Simulation summary

MgHfZnCd (Pmmm) / r²SCAN / volume per atom 19.0 Å³/atom
LiAgPbMnCl<sub>6</sub> (R3) / r²SCAN / volume per atom 25.1 Å³/atom
W<sub>7</sub>Cr<sub>6</sub> (R-3m) / MACE-MPA-0 (machine-learned potential) / volume per atom 14.0 Å³/atom
YZrCoNiAl (Pmm2) / PBEsol / volume per atom 16.7 Å³/atom
FePtMn<sub>3</sub>Ni<sub>3</sub> (Pm) / PET-OMat-S (machine-learned potential) / volume per atom 12.5 Å³/atom
orthorhombic InS / PBEsol / volume per atom 23.1 Å³/atom; vs expt.: volume 23.29 Å³/atom (diffraction)
BeTlCl<sub>3</sub> (C2/m) / HSE06 / volume per atom 27.3 Å³/atom
NbW<sub>2</sub>MoS<sub>8</sub> (Pm) / r2SCAN+D3(BJ) / volume per atom 18.1 Å³/atom
rock-salt GaN (Fm-3m) / PET-OMAD-S (machine-learned potential) / volume per atom 9.4 Å³/atom; vs expt.: GaN (P63mc): volume 11.52 Å³/atom (diffraction)
AlGaSbAs (Cmmm) / LDA / volume per atom 26.8 Å³/atom
Pd2CuIn4 (R-3m) / PBEsol / volume per atom 20.3 Å³/atom
ordered Sn<sub>0.5</sub>Ge<sub>0.5</sub> (P2<sub>1</sub>) / PET-OMat-S (machine-learned potential) / volume per atom 26.8 Å³/atom
Sn<sub>2</sub>GeSi<sub>3</sub>C<sub>2</sub> (Pmm2) / MACE-MPA-0 (machine-learned potential) (remark: doubtful: it relaxed to a cell whose proportions differ from the given one's by over 8%) / volume per atom 18.1 Å³/atom
La<sub>2</sub>SSe<sub>2</sub> (Cmcm) / LDA / volume per atom 27.0 Å³/atom
Fe4Al3 (I4/mmm) / PBEsol / volume per atom 12.1 Å³/atom
ordered Hf<sub>0.5</sub>Ti<sub>1.5</sub>Ru (Amm2) / r²SCAN / volume per atom 16.0 Å³/atom
EuCuGa<sub>3</sub> (I4mm) / r²SCAN (remark: not the ground state) / volume per atom 18.7 Å³/atom; vs expt.: volume 19.39 Å³/atom (293 K, diffraction)
Au2CdO4 (I41/a) / MACE-MPA-0 (machine-learned potential) / volume per atom 13.4 Å³/atom
VRuIrGa (F-43m) / r²SCAN / volume per atom 13.6 Å³/atom
Nb<sub>2</sub>W<sub>4</sub>Mo<sub>3</sub> (P-3m1) / r²SCAN / volume per atom 16.2 Å³/atom
CoNi<sub>3</sub>In<sub>12</sub> (Amm2) / r²SCAN / volume per atom 21.0 Å³/atom
SrIn (C2/m) / PBEsol / volume per atom 35.1 Å³/atom
Zn6S2TeSe3 (P1) / HSE06 / volume per atom 22.9 Å³/atom
Ga2SbAs (Cmmm) / PBEsol (remark: doubtful: two programs disagree under PBEsol) / volume per atom 27.2 Å³/atom
Mg4Cd6Se3STe6 (C2) / r²SCAN / volume per atom 31.6 Å³/atom
Ag<sub>4</sub>Cu (P4/nmm) / PET-OMat-S (machine-learned potential) / volume per atom 16.6 Å³/atom
MoRu<sub>2</sub>Al (P4/mmm) / PET-OMat-S (machine-learned potential) / volume per atom 14.1 Å³/atom
MnCoGe (Cmcm) / r²SCAN / volume per atom 12.7 Å³/atom
Sc3GeTe2 (Fddd) / SevenNet-l3i5 (machine-learned potential) / volume per atom 24.7 Å³/atom
CoTeI (C2/m) / r2SCAN+rVV10 / volume per atom 26.0 Å³/atom
ordered In<sub>0.6</sub>Al<sub>0.4</sub>P (I-4m2) / r²SCAN / volume per atom 23.5 Å³/atom
Ba3Y4O9 (R3) / HSE06 / volume per atom 16.9 Å³/atom